Computed values

At the r2SCAN level, V3Zn5Al4 (space group I4/mmm) shows a total magnetic moment per atom of 0.00 μB per atom.

At the r2SCAN+U level, cubic Cr2O5 (space group I2_13, cubic) shows a max. atomic moment of 0.84 μB, a μ0M of 0.12 T, a magnitude of the spin polarisation P at the Fermi energy of 100 % and an E(lowest non-FM order) − E(FM) of 39 meV per magnetic atom.

According to PBE, delafossite CrCuO2 has a ΔHf of -1.42 eV/atom. When CrCuO2 (R-3m) is measured, the formation enthalpy is -670.8 kJ/mol (delafossite 3R, powder, 298 K, third-law analysis of literature emf data with measured heat capacity).

According to r2SCAN+U, orthorhombic Mn3O2F2 (space group Imma, orthorhombic) has a volume of 12.9 Å³ per atom.